Computed values

formula	symmetry	observed	functional	result
C30H22N2	P-1	-	HSE06	calculated minimum direct band gap 2.90 eV; calculated SOC-corrected band gap 2.84 eV
As2BeCs2K2	#166	-	HSE06	calculated minimum direct band gap 1.98 eV; calculated SOC-corrected band gap 1.73 eV
Cl6CrCsPu	#5	-	HSE06	calculated minimum direct band gap 3.00 eV
In2AlVO6	R3	-	HSE06	calculated minimum direct band gap 2.71 eV
CsMo2O8Sc	#164	-	HSE06	calculated minimum direct band gap 5.21 eV; calculated SOC-corrected band gap 5.19 eV
Li3YU2Te6	C2/m	-	HSE06	calculated minimum direct band gap 0.97 eV
UTeSe	Pnma	-	HSE06	calculated minimum direct band gap 0.17 eV
AuIrSe4	#10	-	HSE06	calculated minimum direct band gap 1.30 eV; calculated SOC-corrected band gap 0.67 eV; calculated SOC-corrected minimum direct gap 1.31 eV
BaCu2SiS4	I222	-	HSE06	calculated minimum direct band gap 2.19 eV; calculated SOC-corrected band gap 2.18 eV
CaKO4P	#62	-	HSE06	calculated minimum direct band gap 7.22 eV; calculated SOC-corrected band gap 7.22 eV
Cs2MgS4Si	#70	-	HSE06	calculated minimum direct band gap 4.32 eV; calculated SOC-corrected band gap 4.33 eV
Cl3I4Ta3Te	#156	-	HSE06	calculated minimum direct band gap 1.54 eV; calculated SOC-corrected band gap 1.47 eV; calculated SOC-corrected minimum direct gap 1.53 eV
Ag2FeO6Sb	#14	-	r2SCAN+U	calculated minimum direct band gap 0.52 eV; calculated SOC-corrected band gap 0.44 eV
F5PuSr	#15	-	r²SCAN	calculated minimum direct band gap 0.64 eV; calculated SOC-corrected band gap 0.61 eV
In3O8Rb3Ru	#166	-	HSE06	calculated minimum direct band gap 2.10 eV
F2KO2P	#62	-	HSE06	calculated minimum direct band gap 7.42 eV; calculated SOC-corrected band gap 7.38 eV
C10H7ClN2O2	#4	-	HSE06	calculated minimum direct band gap 2.22 eV; calculated SOC-corrected band gap 1.95 eV
Li2S5Sr2Zr	#12	-	HSE06	calculated minimum direct band gap 2.10 eV; calculated SOC-corrected band gap 1.71 eV
CsIn3	#119	-	HSE06	calculated minimum direct band gap 0.41 eV; calculated SOC-corrected band gap 0.22 eV; calculated SOC-corrected minimum direct gap 0.37 eV
K3NaSe8Sn3	#125	K3NaSe8Sn3 (tetragonal): band gap = 2.2 eV	r2SCAN+rVV10	calculated minimum direct band gap 1.84 eV; calculated SOC-corrected band gap 1.76 eV
FeOsTe4	#10	-	HSE06	calculated minimum direct band gap 1.41 eV; calculated SOC-corrected band gap 0.91 eV; calculated SOC-corrected minimum direct gap 1.46 eV
AcRb2SbTe4	#10	-	HSE06	calculated minimum direct band gap 1.88 eV; calculated SOC-corrected band gap 1.51 eV; calculated SOC-corrected minimum direct gap 1.68 eV
CaO7V5	#14	-	HSE06	calculated minimum direct band gap 0.96 eV
SSeZr	#186	SSeZr (alloy, P-3m1): band gap = 1.32 eV (optical absorption)	HSE06	calculated minimum direct band gap 2.02 eV; calculated SOC-corrected band gap 1.27 eV; calculated SOC-corrected minimum direct gap 1.88 eV